How well do first-principles methods describe matlockite-type BaClF (P4/nmm)?

Lattice constant c. Calculations give 7.042 Å with LDA, 7.25 Å with optB88-vdW, 7.423 Å with vdW-DF2, 7.328 Å with GGA-PBE, 7.303 Å with revPBE+D3, 7.218 Å with optB86b-vdW, 7.157 Å with HSEsol, 7.369 Å with B3LYP, 7.188 Å with GGA-PBEsol, 7.219 Å with r²SCAN0, 7.231 Å with rev-vdW-DF2, 7.266 Å with PBE0, 7.229 Å with r²SCAN and 7.272 Å with HSE. Measurements give 7.248 Å (diffraction), 7.225 Å (diffraction) and 7.23 Å (E0_1 type).

Bulk modulus. Calculations give 56 GPa with LDA, 43.4 GPa with PBE0, 43.3 GPa with PBEsol, Reuss's bound at 300 K, on the crystal relaxed again in that, 44.7 GPa with PBE+D3, 47.8 GPa with optB88-vdW, 50 GPa with SCAN, 43.3 GPa with HSE, 51 GPa with AFQMC on the volume (with the RPA's size correction and r²SCAN+rVV10's curve), 46.7 GPa with r²SCAN, 47.76 GPa with GGA-PBEsol, 48.6 GPa with HSE06+D3, 40.87 GPa with GGA-PBE, 47.8 GPa with r²SCAN0 and 50.4 GPa with LAK. In the lab it is 44 GPa (single crystal, 298 K, ultrasonic pulse echo and Brillouin scattering).

Density. Calculations give 4.5 g/cm³ with HSE, 4.664 g/cm³ with GGA-PBEsol, 4.6 g/cm³ with rev-vdW-DF2, 4.57 g/cm³ with r²SCAN0, 4.53 g/cm³ with r²SCAN, 4.426 g/cm³ with GGA-PBE, 4.5 g/cm³ with PBE0, 4.63 g/cm³ with r²SCAN+rVV10 and 4.67 g/cm³ with vdW-DF-cx. In the lab it is 4.51 g/cm³ (tetragonal, 291 K).

C44. Calculations give 18.11 GPa with GGA-PBE, 18.93 GPa with AM05, 22.5 GPa with LDA, 18.5 GPa with B3LYP, 20.1 GPa with rVV10, 21.6 GPa with HSEsol, 19.4 GPa with PBE+D3, 19.6 GPa with HSE, 15.03 GPa with SevenNet-l3i5 (machine-learned potential), 20.12 GPa with GGA-PBEsol, 19.7 GPa with PBE0, 21.1 GPa with r²SCAN, 20.9 GPa with optB86b-vdW and 21.1 GPa with vdW-DF-cx. Measurements give 20.4 GPa (sound velocities).

Melting point. Calculations give 1164 K with r²SCAN. In the lab it is 1281 K (PbFCl type).

Lattice constant a. Calculations give 4.431 Å with GGA-PBE, 4.346 Å with HSEsol, 4.407 Å with revPBE+D3, 4.4 Å with r²SCAN, 4.359 Å with GGA-PBEsol, 4.369 Å with optB86b-vdW, 4.401 Å with r²SCANh, 4.497 Å with revPBE, 4.412 Å with PBE0, 4.354 Å with vdW-DF-cx, 4.282 Å with LDA, 4.347 Å with HSE06+D3, 4.411 Å with HSE and 4.398 Å with rVV10. In the lab it is 4.394 Å.